{"formula": "C40 vanadium disilicide", "xc": "rVV10", "spin contribution to the V magnetic moment [Bohr magnetons]": 0.00}
{"formula": "calcite-type vanadium borate", "sg": "R-3c, No. 167", "xc": "optB88-vdW", "spin contribution to the V magnetic moment [Bohr magnetons]": 1.59}
{"formula": "A15 trivanadium silicide", "xc": "revPBE", "spin contribution to the V magnetic moment [Bohr magnetons]": 0.00}
{"formula": "D022 VPt3", "sg": "I4/mmm, No. 139", "xc": "DFT-r2SCAN", "spin contribution to the V magnetic moment [Bohr magnetons]": 1.37, "spin contribution to the Pt magnetic moment [Bohr magnetons]": 0.10, "lab value": "VPt3 (phase not stated): ordered moment 1 μB (for V, 1.7 K, atomically ordered)"}
{"formula": "A15 V3Sn", "xc": "DFT-PBE", "spin contribution to the V magnetic moment [Bohr magnetons]": 0.00}
{"formula": "lacunar spinel GaV4Se8", "sg": "F-43m, No. 216", "xc": "DFT-PBEsol", "spin contribution to the V magnetic moment [Bohr magnetons]": 1.12}
{"formula": "A15-type V3Ge", "xc": "PBE+D3", "spin contribution to the V magnetic moment [Bohr magnetons]": 0.00}
{"formula": "VAu2", "sg": "Cmcm", "xc": "MS2", "spin contribution to the V magnetic moment [Bohr magnetons]": 1.97}
{"formula": "cubic GaV4S8", "xc": "rev-vdW-DF2", "spin contribution to the V magnetic moment [Bohr magnetons]": 0.18, "lab value": "GaV4S8 (rhombohedral lacunar spinel, R3m): ordered moment 0.22 μB (for V, 1.5 K, powder neutron diffraction)"}
{"formula": "D022 VNi3", "sg": "I4/mmm", "xc": "r²SCAN+rVV10", "spin contribution to the V magnetic moment [Bohr magnetons]": 0.00, "spin contribution to the Ni magnetic moment [Bohr magnetons]": 0.00}
{"formula": "C15 HfV2", "xc": "SCAN", "spin contribution to the V magnetic moment [Bohr magnetons]": 0.96}
{"formula": "VOCl (vanadium(III) oxychloride)", "sg": "Pmmn, No. 59", "xc": "optB86b-vdW", "spin contribution to the V magnetic moment [Bohr magnetons]": 1.45, "lab value": "ordered moment 1.3 μB (for V, 2 K, neutron powder diffraction)"}
{"formula": "V5Ge3", "sg": "I4/mcm, No. 140", "xc": "DFT-r2SCAN", "spin contribution to the V magnetic moment [Bohr magnetons]": 1.06}
{"formula": "W5Si3-type pentavanadium trisilicide", "xc": "DFT-r2SCAN", "spin contribution to the V magnetic moment [Bohr magnetons]": 0.00}
{"formula": "VCo3", "sg": "P63/mmc", "xc": "optB88-vdW", "spin contribution to the V magnetic moment [Bohr magnetons]": 0.00, "spin contribution to the Co magnetic moment [Bohr magnetons]": 0.00}
{"formula": "V", "sg": "Im-3m", "xc": "PBE+D3", "spin contribution to the V magnetic moment [Bohr magnetons]": 0.00}
{"formula": "L21 Ni2VSn", "xc": "r²SCANh", "spin contribution to the V magnetic moment [Bohr magnetons]": 1.90}
{"formula": "NaV2O4", "sg": "C2/c, No. 15", "xc": "revTPSS", "spin contribution to the V magnetic moment [Bohr magnetons]": 1.02}
{"formula": "VMoO5 (vanadyl molybdate)", "sg": "P4/n, No. 85", "xc": "BLYP", "spin contribution to the V magnetic moment [Bohr magnetons]": 0.51, "lab value": "ordered moment 0.41 μB (for V, 2 K, neutron powder diffraction)"}
{"formula": "NaVSi2O6 pyroxene", "xc": "BEEF-vdW", "spin contribution to the V magnetic moment [Bohr magnetons]": 1.50}
{"formula": "Magnéli phase tetravanadium heptoxide", "xc": "DFT (LDA)", "spin contribution to the V magnetic moment [Bohr magnetons]": 0.33}
{"formula": "corundum-type vanadium sesquioxide", "sg": "R-3c, No. 167", "xc": "DFT-PBE", "spin contribution to the V magnetic moment [Bohr magnetons]": 1.14, "lab value": "ordered moment 1.2 μB (for V)"}
{"formula": "rock salt vanadium monoxide", "xc": "DFT (LDA)", "spin contribution to the V magnetic moment [Bohr magnetons]": 1.23}
{"formula": "LaVI5O16", "sg": "P2_1/c, No. 14", "xc": "vdW-DF2", "spin contribution to the V magnetic moment [Bohr magnetons]": 0.67}